DFT results

At the SG4 level, Ca₂Ir₃Si in R-3m shows a formation energy of -0.58 eV/atom.
At the r²SCAN level, Mg2SeS in P-4m2 (3 + 3 superlattice) shows a theoretical band gap of 3.50 eV.
At the PET-OMAD-S (machine-learned potential) level, CdSn3Se4 in Pm-3m shows a bulk modulus of 51 GPa.
At the HSE06 level, Ni5In in Cmmm (remark: doubtful: it relaxed to a cell whose proportions differ from the given one's by over 8%) shows a magnetic moment of 0.59 μB/atom.
At the PBEsol level, LiTaIrAl in F-43m shows a formation energy of -0.65 eV/atom.
According to optB88-vdW, Ta₆O in C2/m has a density of states within about 0.2 eV of the Fermi level of 0.543 states/eV per atom.
At the HSE06 level, Li₅TaO₅ in C2/m shows a theoretical smallest direct gap of 5.584 eV.
According to PBEsol, MgHfN₂ in I4₁/amd has a formation energy of -1.62 eV/atom.
At the r²SCAN level, Ba₂LiMgAu₄Zn₄ in C2/m shows a mean distance from the Li site to its 12 nearest neighbours of 2.933 Å.
At the r²SCAN level, LaAlSn in P-6m2 shows a volume of 26.8 Å³/atom.
According to mBEEF, EuFCl in P4/nmm has a magnetic moment of 2.33 μB/atom.
At the r2SCAN50 level, LuScGe₂O₇ in C2 shows a theoretical smallest direct gap of 9.395 eV.
At the LAK level, α-PbO2-type GeO₂ ((001) biaxial strain, ε = +1.5%) shows a volume of 9.5 Å³/atom. Measurements on unstrained GeO2 (P42/mnm) find a volume of 9.23 Å³/atom (diffraction).
According to PBEsol, La2Co2GeSi in P4mm has an elastic constant C13 of 42.18 GPa, an elastic constant C33 of 70.15 GPa, an elastic constant C44 of 23.30 GPa, a largest spin moment on one atom of 0.403 μB, a Poisson's ratio (Hill average) of 0.274 and a longitudinal speed of sound in a polycrystal of 3.951 km/s.
According to HSE06+D3(BJ), N₂SeS₂O₂ in C2/c (under 0.5 GPa) (remark: without LO-TO splitting) has a highest zone-center phonon of 1273 cm-1.
According to HSE06, Sc2InN3 in P-3m1 (+1% uniaxial strain along [0001]) has a theoretical smallest direct gap of 3.269 eV.